1. NbNaO₂S (P4/mmm), under 20 GPa pressure: DFT-PBEsol reciprocal of the direction-averaged inverse hole effective mass 0.197 mₑ
2. AgNi (Cmmm): DFT-PBEsol ΔEf 0.32 eV per atom
3. 2H-WTe₂ (P6₃/mmc): rVV10 G_VRH 28.91 GPa, Hill Young's modulus EH 70.17 GPa, total energy with respect to the Pmn21 structure 33.02 meV/atom, Poisson's ratio (Hill) 0.214 [expt.: WTe2 (Pmn21): Young's modulus = 149.1 GPa (monolayer)]
4. Ni2GeSi (Pmn21), -2.4% uniaxial strain along [100]: SevenNet-0 (machine-learned potential) strain energy per atom 0.535 meV/atom, σ_uniaxial (tensile > 0) -0.519 GPa
5. SrSbP (P4/nmm), +0.8% biaxial strain in the (001) plane: DFT-r2SCAN (remark: doubtful: the k-mesh, or the interpolation on it, may be too coarse) DOS within ~0.2 eV of EF 0.092 states/eV per atom
6. hexagonal WSi₂ (P6₂22), (0001) plane strained biaxially by +0.8%: SevenNet-l3i5 (machine-learned potential) volume per atom 13.8 Å3/atom [expt.: unstrained WSi2 (I4/mmm): volume = 13.48 Å³/atom (diffraction)]
7. LaLuTe₆, sheet, biaxial strain ε∥ = +2.4%: DFT-PBE E_vac − EF 5.41 eV
8. Bi2CoAlO6 (P4/mmm): DFT-PBE net magnetization 0.06 μB per atom
9. HfSr₂O₄ (I4/mmm), at the lattice parameters of Sr₂RhO₄: DFT-PBE calculated band-gap energy 4.07 eV
10. ordered KCl₀.₆Br₀.₄ (R3̄m), +1.2% shear deformation between [0001] and [112̄0]: PET-OMAD-S (machine-learned potential) strain energy per atom 0.182 meV/atom, shear stress σs 0.152 GPa
11. Ti₁₁MgSi₈ (P4/m), (001) plane strained biaxially by +1.6%: PET-MAD-S 1.6 (machine-learned potential) strain energy per atom 6.065 meV/atom, average in-plane normal stress (+ tensile, − compressive) 3.884 GPa
12. GeSnCSe (R3m), under 2 GPa pressure: optB88-vdW DOS within ~0.2 eV of EF 0.399 states/eV per atom, mean carrier speed at the Fermi energy 7.110 10⁵ m/s
13. LaNiAl3 (I4mm): DFT-PBEsol DOS within ~0.2 eV of EF 0.560 states/eV per atom
14. ordered CdS₀.₁₂₅Te₀.₈₇₅ (Pmmm): PET-OMat-S (machine-learned potential) ΔEf -0.29 eV per atom
15. hcp Re (P63/mmc): DFT-PBE volume per atom 15.0 Å3/atom [expt.: volume = 14.71 Å³/atom (diffraction)]
16. LiNaSe (F4̄3m), (001) plane strained biaxially by -2.25%: DFT-PBE electron effective mass m* 0.26 mₑ
17. ScAl3N4 (P-43m), at 4 GPa: PET-MAD-S 1.6 (machine-learned potential) volume per atom 11.2 Å3/atom
18. SnSi₅C₆ (C2), (100) plane strained biaxially by +0.8%: DFT-PBEsol volume per atom 11.3 Å3/atom
19. CdSnO2 (P4mm): HSE06@PBE calculated direct gap Eg,dir 1.438 eV
20. Li₅F₃Cl₂ (R3̄m), under 3 GPa pressure: DFT-r2SCAN reciprocal of the direction-averaged inverse hole effective mass 0.840 mₑ
21. AlGaY₂P₄ (Cm): DFT-PBEsol ΔEf -0.61 eV per atom
22. Ru₂LaKSe₆ (P4/mmm): DFT-PBE density 5.848 g/cc, ⟨dNN⟩ 2.653 Å, a 4.876 Å, unit-cell parameter c 10.20 Å, mean bond length between the Se site and its 2 nearest neighbours 2.540 Å
23. Al₄Sr (I4/mmm), (100) plane strained biaxially by +1.6%: PET-MAD-S 1.6 (machine-learned potential) strain energy per atom 3.423 meV/atom, average in-plane normal stress (+ tensile, − compressive) 1.565 GPa
24. TaGaBa₂O₆ (P4/mmm), under biaxial strain of +2.4% in the (100) plane, other dimensions fixed: DFT-r2SCAN calculated direct gap Eg,dir 2.249 eV